Calculated properties

Tl2Hg3Te4 (space group C2/c, #15) by OFR2 => theoretical electronic band gap 0.77 eV [experimental value: optical gap = 0.9 eV (at an unstated temperature)]
lanthanum copper oxyselenide (space group P4/nmm, #129) by DFT (PBE) => enthalpy of formation -2.00 eV/atom
Pd (space group Fm-3m) by rVV10 => magnetic moment per atom 0.37 μB per atom
double perovskite cesium sodium iron chloride (space group Fm-3m, #225) by MS2 => lattice parameter a 10.357 Å [experimental value: a = 10.278 Å (30 K, neutron powder diffraction)]
rhombohedral boron carbide by HSEsol => theoretical electronic band gap 2.48 eV [experimental value: band gap = 2.09 eV (optical measurements)]
wurtz-stannite copper zinc silicon sulfide by revTPSS => lattice parameter a 7.315 Å, b 6.413 Å, cell length c 6.128 Å [experimental value: a = 7.437, b = 6.4, c = 6.139 Å (296 K, diffraction, on the paper's own axes)]
BGO (bismuth germanate) by vdW-DF2 => enthalpy of formation -1.60 eV/atom
Eu3Sb4S9 (space group Pnma) by RPBE (remark: it relaxed far from the starting structure) => average volume per atom 27.0 Å³ per atom [experimental value: volume = 24.77 Å³/atom (diffraction)]
copper nitride (space group Pm-3m, #221) by DFT (PBE) => highest Γ-point phonon frequency including LO-TO splitting 636 cm-1, zone-center LO phonon frequency 636 cm-1
orthorhombic perovskite lanthanum indate by HSEsol => average volume per atom 13.7 Å³ per atom [experimental value: volume = 13.97 Å³/atom (295 K, diffraction)]
phosphorus pentaselenide (space group P21/c, #14) by DFT (r2SCAN) => enthalpy of formation -0.04 eV/atom
CaZnOS (space group P63mc), on the r2SCAN structure by QSGW with the vertex => theoretical minimum direct band gap 4.83 eV [experimental value: band gap = 3.7 eV (hexagonal)]